Simulation summary

Experiment gives WNa2O4 (Fd-3m) a = 9.122 Å (cubic spinel, ceramic, 300 K, powder XRD). Within PBEsol, spinel WNa2O4 is found to have a ρ of 5.141 g/cm^3, a ⟨d_NN⟩ of 1.965 Å, a lattice parameter a of 9.122 Å and an average distance between W and its 4 nearest neighbours of 1.796 Å.

The (010) surface of MnCoP2 [Pmn21, no. 31] (t_film = 15.3 Å) was studied in PBEsol (remark: doubtful), where its ⟨d_NN⟩ equals 2.211 Å, its vertical distance between the film's topmost and bottommost nuclei equals 14.48 Å and its shortest interatomic contact equals 2.188 Å.

Within PBEsol, the (10-10) surface of Hf2CN [P-3m1, no. 164] (t_film = 8.2 Å) is found to have a ⟨d_NN⟩ of 2.215 Å, a vertical distance between the film's topmost and bottommost nuclei of 6.878 Å and a shortest interatomic contact of 2.168 Å.

The (010) surface of ordered NiGe0.5Si0.5 [Pmc21, no. 26] (t_film = 16.9 Å) was studied in PBEsol, where its vacuum work function equals 4.5 eV.

An atomically thin sheet of Ga2AlIn3S3Se3 was studied in HSE06@PBE, where its calculated maximum gap around the Fermi energy equals 2.350 eV and its calculated energy separation between the highest filled and lowest empty states equals 2.350 eV.

Aluminum-site germanium (GeAl) (4-fold site) in Al4CuPt [R-3m, no. 166] (1 out of 16) was studied in LDA, where its DOS within ~0.4 eV of E_F equals 0.330 states/eV per atom.

Within LDA, the (10-10) surface of Sn2ZnNi [P-3m1, no. 164] (t_film = 14.7 Å) is found to have a surface energy σ of 1.0 J m-2.

A neutral boron monovacancy (VB) (site 4 of 5) in Al3B5N8 [Cm, no. 8] (32-atom cell, μ_i = μ_i(pure element)) was studied in PET-OMat-S (machine-learned potential), where its ΔE_f equals 6.9 eV.

Within LDA, the (100) surface of PbGeSSe [Pmn21, no. 31] (t_film = 10.2 Å) is found to have a VBM depth below vacuum of 4.8 eV.

A neutral oxygen monovacancy (VO) (next to 4 Cr) in a sheet of AlCr3O4Cl4 (supercell of 24 atoms) was studied in PBE, where its total spin magnetic moment of the cell equals 18 μ_B and its highest spin moment of any atom equals 3.104 μ_B.

In substituting for Sn (8-fold site) in Ba5Sn3 [Fmmm] (1 in 12) was studied in MACE-MPA-0 (machine-learned potential), where its substitution energy E_sub equals 0.9 eV.

Within r2SCAN, a (010)-cut slab of MnCrAs2 (≈12-Å-thick layer, indices in the ordered crystal's lattice basis) is found to have a DOS within ~0.2 eV of E_F of 0.563 states/eV per atom, a spin polarisation of the electronic states near the Fermi level of -12.25 % and a highest spin moment of any atom of 2.974 μ_B.

The (010) surface of TiSiN2O [Cc, no. 9] (t_film = 5.8 Å) was studied in HSE06, where its VBM depth below vacuum equals 6.0 eV.

Within SevenNet-l3i5 (machine-learned potential), Mg2K2SbAs [Imma, no. 74] is found to have a compression modulus of 23 GPa.

Within PBE, the (100) surface of β-GaInO3 (t_film = 12.7 Å) is found to have a VBM depth below vacuum of 6.8 eV.

Experiment gives InSb (F-43m) an ionisation energy of 4.77 eV. The (10-10) surface of wurtzite InSb (t_film = 15.7 Å) was studied in HSE06, where its VBM depth below vacuum equals 4.8 eV.

Within PBE+SOC, a (001)-cut slab of TaSi2 (t ≈ 8 Å, outermost Si atoms replaced with Ge) is found to have a vacuum work function of 4.1 eV.

Within PBEsol, the (11-20) surface of IrRu [R-3m, no. 166] (t_film = 5.4 Å) is found to have a surface energy σ of 3.4 J m-2.

Within PBEsol, the (111) surface of Co [Fm-3m, no. 225] (t_film = 10.0 Å) is found to have a density of states at the Fermi level of 1.402 states/eV per atom, a spin polarisation of the electronic states near the Fermi level of -78.24 % and a highest spin moment of any atom of 1.728 μ_B.

Within PBEsol, the (100) surface of SnLiSb [Cmc21, no. 36] (t_film = 8.5 Å) is found to have a surface energy σ of 0.4 J m-2.

The (100) surface of ordered Ga0.4Al0.6Sb [Imm2, no. 44] (t_film = 6.5 Å) was studied in HSE06, where its CBM depth below vacuum equals 4.6 eV.

A neutral Ba vacancy in BaTi2Sb2S [P4/mmm] (24-atom cell) was studied in PBEsol, where its avg. 1NN radial relaxation around the defect (+ outward, − inward) equals -0.090 Å and its max. displacement of host atoms equals 0.876 Å.

The (110) surface of VNb2CN2 [I4/mmm, no. 139] (t_film = 4.3 Å) was studied in PBEsol, where its vacuum work function equals 3.4 eV.

Within LAK, InAlGa2O6 [R3, no. 146] (remark: doubtful: it includes the strain energy of another functional's geometry) is found to have an E_mix (ref. GaAlO3 and GaInO3, both R32) of 7.445 meV per atom.

The (100) surface of GeZrO4 [Cmmm, no. 65] (t_film = 6.5 Å) was studied in PBE, where its VBM depth below vacuum equals 7.8 eV.

The (10-10) surface of ordered Ge0.75Si0.25 [P63mc, no. 186] (hydrogen-terminated film, 3.5 Å thick) was studied in HSE06@PBE, where its calculated E_g^dir equals 2.370 eV.

The (10-11) surface of Ni3S2 [R32, no. 155] (t_film = 12.2 Å) was studied in r2SCAN, where its DOS within ~0.2 eV of E_F equals 0.521 states/eV per atom.

Within LDA, the (100) surface of InAgS2 [Pna21, no. 33] (t_film = 10.5 Å) is found to have a CBM depth below vacuum of 5.1 eV.

Within PBEsol, a neutral nickel monovacancy (VNi) in NiSe2 [Pa-3, no. 205] (supercell of 24 atoms) is found to have a DOS within ~0.4 eV of E_F of 0.598 states/eV per atom.

Ag4Na2S3 [C2/m, no. 12] was studied in r2SCAN, where its formation energy equals -0.5 eV/atom.

Within PBEsol, Pb3S2Se [I4/mmm, no. 139] is found to have a formation energy of -0.5 eV/atom.

Within PBEsol, a neutral sulfur monovacancy (VS) (site 4 of 4) in Mo2WNbS8 [Pmm2, no. 25] (24-atom cell, μ_i = μ_i(pure element)) (remark: doubtful: it includes the strain energy of another functional's geometry) is found to have a ΔE_f of 3.2 eV.